Calculated properties

Crystal	Symmetry	System	experiment	Functional	Result
molybdenum monophosphide	P-6m2	under 2.5 GPa	-	WC	density of states N(E) averaged over approximately E_F ± 0.2 eV 0.397 states/eV per atom; Fermi-surface average of v_F 6.129 10⁵ m/s
Y2Al3BN6	Cm	-	-	PET-OMAD-S+D3(BJ) (machine-learned potential)	volume per atom 11.4 Å^3/atom
ordered Si2.5Ge0.5C2	Cm	-0.5% axial strain in the [100] direction	-	DFT (PBE)	theoretical energy gap 0.00 eV
ScTiPt2	Amm2	-	-	MACE-MPA-0 (machine-learned potential)	volume per atom 17.2 Å^3/atom
caesium silver indium chloride double perovskite	Fm-3m	biaxially strained by +1.5% in the (001) plane	unstrained Cs2AgInCl6 (Fm-3m): volume = 28.68 Å³/atom (213 K, diffraction)	DFT (PBEsol)	volume per atom 28.5 Å^3/atom
Be2PI	P3m1	in the Be2AsI lattice	-	PBE+D3(BJ)	lowest zone-center optical phonon frequency (negative if imaginary) 73.17 cm-1; average ε_∞ 6.182; long-wavelength index of refraction (isotropic average) 2.486; birefringence n_∥ − n_⊥ relative to the optic axis -0.132
elemental silicon	-	2D form	-	PET-MAD-S 1.6 (machine-learned potential)	average in-plane Young's modulus of the sheet 79.94 N/m
K2Fe4Zn2O7	P4_2/mnm	-	-	DFT (r2SCAN)	largest single-site spin moment (m_max) 3.530 μB
NiPtGeSi	Pm	-	-	DFT (PBE)	mean distance between the nickel site and the 10 closest atoms 2.595 Å
zinc-blende CdS	F-43m	-3% biaxial strain in the (111) plane	unstrained CdS (wurtzite, P63mc): electron mass = 0.208 m_e	RPBE+D3	conduction-band effective mass 0.14 m_e
MgCd3Se4	Amm2	-	-	WC	theoretical energy gap 0.98 eV
NaLiNb2O6	R3	-	-	GW (G0W0@PBEsol)	theoretical energy gap 5.92 eV
HfSnO4	I4_1md	-	-	SevenNet-l3i5 (machine-learned potential)	volume per atom 12.7 Å^3/atom
Nb2Se3Te	-	sheet	-	DFT (PBE)	density of states N(E) averaged over approximately E_F ± 0.2 eV 0.883 states/eV per atom
Hf5CN4	I4/mmm	-	-	PET-OMat-S (machine-learned potential)	volume per atom 11.8 Å^3/atom
SnSiO4	P-421m	+1.5% biaxial strain in the (001) plane	-	DFT (PBE)	strain component in the direction normal to (001) -0.793 %